Compound	Space group	System	Theory	Remark	Result	experimental value
Sn2AsTe	R3m	P substituting for As, 1 in 7	GGA-PBEsol	-	density of states N(E) averaged over approximately EF ± 0.4 eV 0.400 states/eV per atom	-
Sr2SiO4	P21/m, #11	-	SCAN+rVV10	doubtful	orientationally averaged effective hole mass (harmonic average) 3.257 m_0	-
Ge8SiC	Imm2	neutral C vacancy, 50-atom cell	r²SCAN	-	mean radial displacement of the defect's first coordination shell (positive outward) 0.149 Å; maximum displacement of a host atom from its unrelaxed position 0.281 Å	-
BiSb3P4S4	P1, #1	-	r2SCAN+rVV10	-	formation energy per atom -0.1 eV/atom	-
SrPdTe (11-20)	P-6m2, #187	9.2 Å film	r2SCAN+SOC	doubtful: it includes the strain energy of another functional's geometry	surface energy per unit area 0.7 J m-2	-
SnSb3	Pmm2	neutral H interstitial, 32-atom cell	r²SCAN	-	density of states N(E) averaged over approximately EF ± 0.4 eV 0.373 states/eV per atom	-
WPd2	Immm	-	rMS-RPBEl	-	calculated electronic band gap 0.0 eV	-
TaPd6Bi	P4/mmm, #123	-	vdW-DF3-opt1	-	density of states N(E) averaged over approximately EF ± 0.4 eV 0.568 states/eV per atom	-
CrIr3	Pm-3m, #221	Ge_Cr, 1 in 8	HSE	doubtful	total magnetic moment per cell 9.616 μB	-
Nb3HfO8	Pmmm	-	GGA-PBEsol	-	formation energy per atom -2.9 eV/atom	-
PbMnBr4	P2/m, #10	-	r2SCAN+rVV10	doubtful	orientationally averaged effective hole mass (harmonic average) 1.463 m_0	-
KBaSb	F-43m, #216	-	r²SCAN	doubtful	effective mass of electrons 0.25 m_0	-
MnAlSi	P4/nmm, #129	-	GGA-PBEsol	-	lattice parameter a 3.789 Å; c-axis lattice parameter 5.707 Å; ρ 4.460 g/cm³; average nearest-neighbor distance 2.428 Å; mean bond length at the Si site for 9-fold coordination 2.539 Å	-
MoCo3 (100)	Pmmn, #59	6.0 Å film	optPBE-vdW	-	work function 5.1 eV	-
MgCd2HgS4	P3m1, #156	-	ωB97X	-	calculated maximum bandgap in the neighbourhood of the Fermi energy 6.174 eV; calculated energy gap between occupied and unoccupied states 6.174 eV	-
UCu2As2 (11-20)	P-3m1, #164	4.0 Å film	r²SCAN	-	work function 4.3 eV	-
Ni3GeSi2	P21/m, #11	-	r2SCAN+rVV10	-	volume 12 Å3/atom	-
TaMoS3Se	P-3m1	-	BEEF-vdW	-	density of states N(E) averaged over approximately EF ± 0.4 eV 0.331 states/eV per atom	-
CoNi (10-11)	R-3m, #166	8.5 Å film	HSE	-	density of states N(E) averaged over approximately EF ± 0.2 eV 0.271 states/eV per atom; spin polarization near the Fermi level -16.69 %; largest atomic spin magnetic moment 2.187 μB	-
Cd3Zn3SSe5	P1, #1	neutral V_Se (site 2 of 5), 24-atom cell	HSE	-	calculated maximum bandgap in the neighbourhood of the Fermi energy 1.948 eV; calculated energy gap between occupied and unoccupied states 1.948 eV	-
NaBeP	P-6m2, #187	-	MACE-MPA-0 (machine-learned potential)	-	bulk elastic modulus 64 GPa	-
delta-GaSe	P63mc	sheet, 2 layers	rev-vdW-DF2	-	E_vac − E_VBM 5.7 eV	GaSe (P-6m2): ionisation energy 5.4 eV (ultraviolet photoemission in ultrahigh vacuum)
GeSi5	Pmn21	Ga substituting for Ge, 1 in 4	HSE	-	substitutional energy 0.9 eV	-
Au2Al	Cmc21	(010) surface, 13.3 Å film	HISS	-	calculated electronic band gap 0.0 eV	bulk Au2Al (phase not stated): band gap 0 eV (metallic, no gap)